GW (G₀W₀@PBE) run on HfZrS4 [P-3m1], at 2 GPa finished: computed VBM–CBM gap = 1.3 eV
PBEsol run on gallium nitride, (11-20) in-plane biaxial strain of +2.4% (remark: without LO-TO splitting) finished: ω_max(Γ) = 640 cm⁻¹; vs observed: unstrained GaN (P63mc): highest zone-centre phonon 692 cm⁻¹ (300 K, inelastic x-ray scattering)
LDA run on copper aluminum oxide [R3m], under 1.5 GPa finished: mean atomic volume = 11 Å³/atom; vs observed: CuAlO2 (R-3m) at ambient pressure: volume 10.04 Å³/atom (diffraction)
HSE06 run on zirconium nitride bromide, nanosheet, in-plane εxx = εyy = -2% finished: EA = 4.1 eV
CHGNet 0.3.0 (machine-learned potential) run on cubic diamond (carbon) finished: mean atomic volume = 6 Å³/atom; vs observed: volume 5.67 Å³/atom (313 K, diffraction)
PET-OMat-S (machine-learned potential) run on Hf3RuN4 [R-3m] finished: lowest zone-center optical phonon frequency (negative if imaginary) = 84.40 cm⁻¹
optB88-vdW run on lanthanum oxyiodide [P4/nmm] finished: mean atomic volume = 27 Å³/atom; vs observed: volume 26.12 Å³/atom (diffraction)
PBE run on ordered W0.5Mo0.5S2, nanosheet finished: EA = 4.1 eV
PBEsol run on KEuHfMoO6 [F-43m] finished: formation enthalpy = -2.7 eV per atom
PBE run on dihafnium nitride [P42/mnm], uniaxial strain ∥ [001]: +3% finished: lattice constant a = 5.309 Å, c lattice constant = 3.352 Å, density ρ = 13.04 g/cc, mean NN distance = 2.214 Å, minimum first-shell coordination distance d_min of N = 2.214 Å, largest N–ligand distance in the first coordination shell = 2.276 Å
rVV10 run on GeBiSbTe4 [R3m], (0001) in-plane biaxial strain of -1.6% finished: mean atomic volume = 32 Å³/atom
LDA (VWN) run on Li3AuCl4 [I4/mmm] finished: D(E) averaged from about 0.2 eV below to about 0.2 eV above EF = 0.087 states/eV per atom